DFT results

We ran r2SCAN on NiBi<sub>2</sub>SrSe<sub>5</sub> (space group P2<sub>1</sub>/c) and found that its max. atomic moment is 1.40 Bohr magnetons, its saturation magnetization is 0.00 T and its magnetic energy difference ΔE = E<sub>other</sub> − E<sub>FM</sub> (lowest-energy other order) is -14 meV per magnetic atom.
When VO<sub>2</sub>(M1) (space group P2<sub>1</sub>/c) is calculated with r²SCAN+U, the bulk elastic modulus is 214 GPa. Experimentally, VO2 (P21/c) has a bulk modulus of 194 GPa (monoclinic M1, single crystal, 300 K, single-crystal XRD equation of state).